Computed values

TaTiSi3C5 in No. 8
functional: GGA-PBEsol
density of states within about 0.2 eV of the Fermi level: 0.184 states/eV per atom

GaN4 in C2/m
functional: HSE
lowest optical phonon at the zone centre (negative if imaginary): 194.7 cm⁻¹

yttrium ruthenate (Y2Ru2O7) in No. 227, -2% (001) biaxial strain
functional: HSE
remark: doubtful: the run may have ended in a false, metastable or unconverged electronic or spin state
largest spin moment on one atom: 0.072 μB
measured: unstrained Y2Ru2O7 (cubic pyrochlore, Fd-3m): ordered moment = 1.36 μB (for Ru, neutron powder diffraction)

Li2CP2 in No. 139
functional: GGA-PBEsol
density: 1.240 g/cm³
mean distance to the nearest neighbour: 2.017 Å
lattice constant a: 4.871 Å
lattice constant c: 9.914 Å
mean distance from the P site to its first shell of neighbours: 1.646 Å